crystal; symmetry; system; experiment; functional; remark; result
GeAsP; P2₁; temperature: 600 K; -; r2SCAN+rVV10; -; "median group velocity vg of the heat carriers in the most thermally resistive direction 1.5 km s⁻¹; τ_median of heat carriers along the axis of smallest κ 40 ps"
Se3S2; Cc; -; -; r2SCAN+rVV10 and r2SCAN; -; "effective e33 along the optimum direction 0.06 C/m²; square of the maximum thickness-mode electromechanical coupling factor 0.4 %; thin-film piezo coefficient e31f (max.) 0.11 C/m²; (e31,f²/ε)_max 0.22 GPa"
GaSiSe₃; P3̄1m; -; -; r2SCAN+rVV10; without LO-TO splitting; highest optical phonon frequency at Γ 547 cm-1
BaSrCa2Sb2O; I4mm; at 300 K; -; r2SCAN+rVV10; -; "frequency at 50% cumulative lattice thermal conductivity 48 cm-1; frequency at 90% cumulative lattice thermal conductivity 155 cm-1"
Sr3DyRhO6; R-3c; -; -; r2SCAN; -; "frequency of the strongest IR mode 486 cm-1; band strength A of the most intense IR absorption 1438 km/mol; total integrated IR intensity 6449 km/mol; highest longitudinal-optic (LO) polar mode frequency 598 cm-1"
NdMgSi₂; I4₁/amd; -; -; r2SCAN; -; "slope of ω(P) for the highest-energy phonon 6.6 cm-1/GPa; −d ln ω_max/d ln V 1.08; γ_min for phonon modes with ω ≥ 50 cm-1 1.07; modulus of volume elasticity 78 GPa"
TaVC2; R-3m; -; -; r2SCAN; -; cell volume per atom 10.1 Å³ per atom
NbNiB; Cmcm; -; -; r2SCAN; -; "ωp (E ∥ a) 4.0 eV; b-axis plasma energy 2.3 eV; c-axis plasma frequency 3.7 eV"
In₃Se₂; R3̄m; -; -; r2SCAN+rVV10; -; heat of formation -0.48 eV/atom
NaLiS; P4/nmm; mobile electrons; -; r2SCAN with spin–orbit coupling; -; "thermopower S with 1e+18 carriers/cm³ at 900 K -502 uV/K; thermopower S with 1e+19 carriers/cm³ at 900 K -307 uV/K; thermopower S with 1e+20 carriers/cm³ at 900 K -135 uV/K"
CaMnO3; Pnma; -; -; r2SCAN+U; -; "root-mean-square displacement of oxygen atoms along a at 298 K 0.076 angstrom; root mean square displacement (RMSD) of O along the crystallographic b axis at 298 K 0.074 angstrom; rms vibrational amplitude of oxygen in the c direction at 298 K 0.072 angstrom"
Ba₃YFe₂O₉; P3m1; -; -; r2SCAN+U; -; "vibrational Helmholtz energy A_vib at 50 K 55 meV atom⁻¹; vibrational Helmholtz energy A_vib at 100 K 53 meV atom⁻¹; vibrational Helmholtz energy A_vib at 200 K 40 meV atom⁻¹; vibrational Helmholtz energy A_vib at 298 K 20 meV atom⁻¹; vibrational Helmholtz energy A_vib at 600 K -82 meV atom⁻¹; vibrational Helmholtz energy A_vib at 1000 K -274 meV atom⁻¹"
Sr₂YMn₃O₈; P4/mmm; temperature: 300 K; -; r2SCAN+U; "metallic, and in good metals electrons carry most of the heat; the lattice part leaves out scattering by electrons, so may be too high"; "a-axis lattice thermal conductivity of a single 100 nm grain 4.7 W/m·K; κL along b in a single 100 nm grain 4.7 W/m·K; c-axis κph within one 100 nm crystallite 2.1 W/m·K"
Ca₂Sn₃O₈; P6₃mc; temperature: 300 K; -; r2SCAN; -; "a-axis lattice thermal conductivity of a single 100 nm grain 4.8 W/m·K; κL along b in a single 100 nm grain 4.8 W/m·K; c-axis κph within one 100 nm crystallite 2.4 W/m·K"
Ca₅MnSe₆; C2/m; temperature: 600 K; -; r2SCAN+rVV10; -; "median mean free path Λ of thermal energy carriers 17 nm; median group velocity vg of the heat carriers 2.5 km s⁻¹; median relaxation time of heat-carrying phonons 6.8 ps"
ZnIrTaO₆; P4₂nm; -; -; r2SCAN; without LO-TO splitting; highest optical phonon frequency at Γ 837 cm-1
HfGa2-type TiAl₂; -; -; -; r2SCAN; -; "vibrational Helmholtz energy A_vib at 50 K 49 meV atom⁻¹; vibrational Helmholtz energy A_vib at 100 K 48 meV atom⁻¹; vibrational Helmholtz energy A_vib at 200 K 39 meV atom⁻¹; vibrational Helmholtz energy A_vib at 298 K 21 meV atom⁻¹; vibrational Helmholtz energy A_vib at 600 K -74 meV atom⁻¹; vibrational Helmholtz energy A_vib at 1000 K -259 meV atom⁻¹"
MgPdF6; P-31c; holes; -; HSE06 with spin–orbit coupling; The holes are so heavy that they may hop rather than move in bands, which the calculation assumes; "thermopower S with 1e+18 carriers/cm³ at room temperature 783 uV/K; thermopower S with 1e+19 carriers/cm³ at room temperature 585 uV/K; thermopower S with 1e+20 carriers/cm³ at room temperature 386 uV/K; thermopower S with 1e+21 carriers/cm³ at room temperature 189 uV/K"
WSe2; P-6m2; -; -; r2SCAN+rVV10 and r2SCAN; -; "frequency of the strongest IR mode 248 cm-1; band strength A of the most intense IR absorption 25.1 km/mol; total integrated IR intensity 26.6 km/mol; highest longitudinal-optic (LO) polar mode frequency 309 cm-1"
Sc₃BO₆; Cmc2₁; temperature: 600 K; -; r2SCAN; -; "median mean free path Λ of thermal energy carriers 9.6 nm; median group velocity vg of the heat carriers 4.2 km s⁻¹; median relaxation time of heat-carrying phonons 1.9 ps"
KNaGeO₃; Pna2₁; -; -; r2SCAN; -; "K RMS displacement per axis at 298 K 0.134 angstrom; Na RMS displacement per axis at 298 K 0.112 angstrom; Ge RMS displacement per axis at 298 K 0.083 angstrom; O RMS displacement per axis at 298 K 0.115 angstrom"
Ta₃Sn; Pm3̄n; -; -; r2SCAN; -; "Tc (μ* = 0.10) 22 K; Tc (μ* = 0.16) 18 K"
FrBaSbS₄; P2₁/m; -; -; r2SCAN+rVV10; -; "Fr-projected ⟨ωph⟩ 41 cm-1; Ba-projected ⟨ωph⟩ 79 cm-1; Sb-projected ⟨ωph⟩ 164 cm-1; S-projected ⟨ωph⟩ 205 cm-1"
Bi₃O₂Se₃; I4/mmm; -; -; r2SCAN+rVV10; -; "formation energy relative to the convex hull 39 meV atom⁻¹; cohesive energy Ec 3.48 eV/atom; volumetric mass density 8.24 g/cm³; SOC-corrected formation energy -0.659 eV/atom"
Zn₂InO₂(PO₄); C2/c; mobile electrons; -; HSE06 with spin–orbit coupling; -; "thermopower S with 1e+18 carriers/cm³ at 600 K -450 uV/K; thermopower S with 1e+19 carriers/cm³ at 600 K -257 uV/K; thermopower S with 1e+20 carriers/cm³ at 600 K -95 uV/K"
Y2GeO5; P21/c; electrons; -; HSE06 with spin–orbit coupling; -; "thermopower S with 1e+18 carriers/cm³ at 900 K -544 uV/K; thermopower S with 1e+19 carriers/cm³ at 900 K -347 uV/K; thermopower S with 1e+20 carriers/cm³ at 900 K -164 uV/K"
SmAg₂In; Fm3̄m; -; volume = 21.45 Å³/atom (diffraction); r2SCAN; -; "volumetric expansion from zero-point vibrations relative to the static lattice 0.34 % of volume; average atomic volume at room temperature 22.01 Å³ per atom; theoretical density at a temperature of 300 K 9.07 g/cm³; static-lattice bulk modulus 82 GPa; incompressibility at 0 K 81 GPa; incompressibility at room temperature 76 GPa"
titanite-type CaAlTaO₅; -; mobile electrons; -; r2SCAN with spin–orbit coupling; -; "thermopower S with 1e+18 carriers/cm³ at 900 K -784 uV/K; thermopower S with 1e+19 carriers/cm³ at 900 K -586 uV/K; thermopower S with 1e+20 carriers/cm³ at 900 K -388 uV/K; thermopower S with 1e+21 carriers/cm³ at 900 K -197 uV/K"
Ca4P2Te; I-42d; at 600 K; -; r2SCAN+rVV10; -; "3rd-order/2nd-order force ratio in percent for thermal displacements with classical statistics 24; percentage contribution of four-phonon processes to the scattering of heat-carrying phonons 12; tunnelling contribution as a percentage of thermal conductivity 31"
Cu₄TiSe₄; I4̄2m; -; -; r2SCAN; -; "Cu RMS displacement per axis at 0 K 0.051 angstrom; Ti RMS displacement per axis at 0 K 0.040 angstrom; Se RMS displacement per axis at 0 K 0.042 angstrom"
MnGe(BO3)2; R-3; -; -; r2SCAN+U; -; heat of formation -2.35 eV/atom
gillespite I (BaFeSi₄O₁₀); -; -; -; r2SCAN+U; has imaginary modes; "most negative vibrational frequency of the lattice -21 cm-1; highest lattice vibrational frequency 1283 cm-1"